* AlSc2N3 [Immm]: PBEsol (remark: doubtful: it includes the strain energy of another functional's geometry) E<sub>f</sub> -1.78 eV per atom
* TaNO [C2/m, no. 12], uniaxially strained by -0.8% along [100]: PBEsol a-axis lattice constant 12.95 angstrom, lattice constant b 3.878 angstrom, lattice constant c 6.704 angstrom, density 8.724 g/cc, mean NN distance 1.947 angstrom, min. O–1NN distance 1.912 angstrom [experiment: TaNO (C2/m): a = 12.931, b = 3.874, c = 6.698 Å (powder X-ray diffraction, on the paper's own axes)]
* Ag5In3Sb4 [Pmm2]: r²SCAN (remark: doubtful: it includes the strain energy of another functional's geometry) E<sub>f</sub> 0.09 eV per atom
* SnReS<sub>2</sub>Te<sub>2</sub> [P-6m2, no. 187]: PBE+D3(BJ) density 7.574 g/cc, mean NN distance 2.838 angstrom, a-axis lattice constant 3.308 angstrom, lattice constant c 14.44 angstrom, average nearest-neighbor distance at the 6-coordinate Sn site 3.276 angstrom
* NbCrCSi [R3m, no. 160], at 6 GPa: PBE volume 12.2 Å^3/atom
* wurtzite InSb [P63mc], +2.25% shear strain between [0001] and [11-20]: PET-OMat-S (machine-learned potential) strain-induced change in total energy 0.870 meV atom⁻¹, shear component of the stress tensor 0.345 GPa
* LiAgTe [P4/nmm]: PBE+SOC electronic DOS in a window of about ±0.4 eV centered on the Fermi energy 0.163 states/eV per atom
* ordered ZnSe<sub>0.5</sub>Te<sub>0.5</sub> [P3m1, no. 156], +3% equibiaxial strain in (0001), other strain components zero: PET-OMat-S+D3(BJ) (machine-learned potential) lowest zone-center optical phonon frequency (negative if imaginary) 41.49 cm^-1
* rutile stannic oxide: PBE calculated E<sub>g</sub>^dir 0.681 eV [experiment: band gap 3.7 eV (rutile)]
* lithium niobium oxide (LiNb<sub>2</sub>O<sub>5</sub>) [Pnma, no. 62]: CHGNet 0.3.0 (machine-learned potential) (remark: without LO-TO splitting) highest phonon wavenumber at q = 0 (without LO–TO splitting) 636 cm^-1
* titanium nickel indium phosphide (Ti<sub>2</sub>Ni<sub>2</sub>InP) [R3m, no. 160]: PET-OMat-S+D3(BJ) (machine-learned potential) (remark: without LO-TO splitting) highest phonon wavenumber at q = 0 (without LO–TO splitting) 335 cm^-1
* SnSi<sub>5</sub>C<sub>6</sub> [P3m1, no. 156], uniaxial [1-100] strain of -3%, laterally clamped: HSE06@PBE calculated energy gap 1.09 eV